Computed values

Task: estimate the optB86b-vdW result for trigonal Y$_{2}$O$_{2}$S.
Answer: volume 16.3 Å³ per atom

Task: estimate the r2SCAN meta-GGA result for LiEuCu2Ge2 in P-3m1.
Answer: volume 17.3 Å³ per atom

Q: What does r2SCAN+rVV10 give for Tl$_{4}$OTe in P2$_{1}$/m, No. 11?
A: The volume is 30.2 Å³ per atom.

Task: estimate the r2SCAN+rVV10 result for CaHg$_{2}$Se$_{2}$S in Cmc2$_{1}$, No. 36.
Answer: volume 29.6 Å³ per atom

Q: What does HSE06 hybrid DFT give for LaCu2O4 in C2/c?
A: The volume is 12.0 Å³ per atom.

Q: What does r2SCAN meta-GGA give for Ce$_{5}$Hf$_{2}$O$_{12}$ in C2/m, No. 12?
A: The volume is 15.1 Å³ per atom.

Q: What does r2SCAN meta-GGA give for NbVCo in Amm2, No. 38?
A: The volume is 13.9 Å³ per atom.

Q: What does r2SCAN meta-GGA give for Ba$_{3}$CaP$_{2}$Br$_{2}$ in Cm, No. 8?
A: The volume is 35.1 Å³ per atom.

Task: estimate the r2SCAN+rVV10 result for SmZnPO in R$\bar{3}$m, No. 166.
Answer: volume 17.1 Å³ per atom

Task: estimate the r2SCAN meta-GGA result for ReAl in P4/nmm.
Answer: volume 14.1 Å³ per atom

Q: What does r2SCAN meta-GGA give for Sm$_{5}$Ga$_{2}$Te$_{2}$ in Cmce, No. 64?
A: The volume is 28.3 Å³ per atom.

Q: What does r2SCAN meta-GGA give for LaNiRhIn in Pmma, No. 51?
A: The volume is 20.4 Å³ per atom.

Task: estimate the r2SCAN meta-GGA result for Mn4Fe3In2 in P-1.
Answer: volume 15.3 Å³ per atom

Task: estimate the r2SCANh result for MgHgSn$_{2}$(SO$_{4}$)$_{6}$ in R3, No. 146.
Answer: volume 13.7 Å³ per atom

Q: What does rev-vdW-DF2 give for BiGeTe3 in P-31m?
A: The volume is 34.0 Å³ per atom.

Q: What does r2SCAN meta-GGA give for Ge$_{2}$Se$_{3}$ in R$\bar{3}$m, No. 166?
A: The volume is 22.9 Å³ per atom.

As measured, Cu5O2(PO4)2 (P-1) has a volume of 11.35 Å³/atom (diffraction).
Q: What does r2SCAN meta-GGA give for antipovite (Cu$_{5}$O$_{2}$(PO$_{4}$)$_{2}$)?
A: The volume is 11.4 Å³ per atom.

Q: What does r2SCAN meta-GGA give for Pt$_{4}$Si in P4/nmm, No. 129?
A: The volume is 15.4 Å³ per atom.

Task: estimate the DFT (PBEsol) result for ScZr$_{2}$N in P6$_{3}$/mmc, No. 194.
Answer: volume 17.8 Å³ per atom

Q: What does r2SCANh give for BaCaLaBiO$_{6}$ in Cmme, No. 67 (no spin)?
A: The volume is 15.3 Å³ per atom.

Q: What does r2SCAN meta-GGA give for Ti6B in P-31c (no spin)?
A: The volume is 16.3 Å³ per atom.

Task: estimate the r2SCAN meta-GGA result for YMg$_{4}$Cu in Cmmm, No. 65.
Answer: volume 21.9 Å³ per atom

Q: What does r2SCAN meta-GGA give for YPdGa$_{2}$ in Cmcm, No. 63?
A: The volume is 18.3 Å³ per atom.

Experiment gives BaCu2GeS4 (P31) a volume of 21.65 Å³/atom (diffraction).
Q: What does r2SCAN meta-GGA give for BaCu2GeS4 in I-42m?
A: The volume is 21.4 Å³ per atom.

Q: What does r2SCAN meta-GGA give for HfReSi in P-62m?
A: The volume is 15.7 Å³ per atom.

In experiments on Fe2O3 (R-3c), the volume is 10.06 Å³/atom (diffraction).
Task: estimate the r2SCAN+U result for hematite (Fe$_{2}$O$_{3}$).
Answer: volume 10.1 Å³ per atom

Q: What does r2SCAN meta-GGA give for SrLa4Si3O13 in P-3 (no spin)?
A: The volume is 14.1 Å³ per atom.

Task: estimate the r2SCAN+rVV10 result for Cu$_{2}$BeSiTe$_{4}$ in I$\bar{4}$2m, No. 121.
Answer: volume 24.8 Å³ per atom

Q: What does r2SCAN meta-GGA give for Zr24W7N48Te in Cm?
A: The volume is 12.5 Å³ per atom.

Task: estimate the r2SCAN meta-GGA result for MnPt$_{2}$ in I4$_{1}$/amd, No. 141.
Answer: volume 14.9 Å³ per atom

Task: estimate the r2SCAN+rVV10 result for Mg$_{2}$ZnO$_{3}$ in Immm, No. 71.
Answer: volume 9.4 Å³ per atom

Measurements on Cu2CdSiS4 (Pmn21) find a volume of 19.24 Å³/atom (diffraction).
Q: What does r2SCAN meta-GGA give for Cu2CdSiS4 in Pmn21?
A: The volume is 19.1 Å³ per atom.